First-principles data

Calculations on Cd4Zn2S3Te3 in Cm (under biaxial strain of +1% in the (001) plane) with evGW0@r²SCAN yield a computed Eg^dir of 1.248 eV.
With rVV10, we obtain for CTe2 in P42/mnm a computed Eg^dir of 1.295 eV.
Calculations on RbHg2GaTe4 in I222 (lattice fixed to that of RbHg2InTe4) with DSH yield a computed Eg^dir of 2.152 eV.
Measurements on unstrained GaS (P63/mmc) find a smallest direct gap of 2.92 eV (modulated reflectance at room temperature). Calculations on hexagonal GaS (+0.75% strain applied along the [11-20] axis) with LDA yield a computed Eg^dir of 1.488 eV.
Calculations on cubic Na3SbSe4 in I-43m with HSE06@PBE yield a computed Eg^dir of 1.791 eV.
Experimentally, unstrained CuAlSe2 (chalcopyrite, I-42d) has a band gap of 2.7 eV (298 K). With HSE06, we obtain for chalcopyrite CuAlSe2 in I-42d (-1% strain applied along the [001] axis) a computed Eg^dir of 2.307 eV, a direction-averaged hole mass mh (harmonic mean) of 0.473 mₑ, an energy relative to the unstrained structure of 0.376 meV/atom and a uniaxial stress (tension positive) of -0.521 GPa.
Calculations on Zr4SnS10 in C2/m with HSE06+D3(BJ) yield a computed Eg^dir of 1.776 eV.
Calculations on Pb2BeSTe2 in I4/mmm (at 4.5 GPa) with HSE06 yield a computed Eg^dir of 1.706 eV.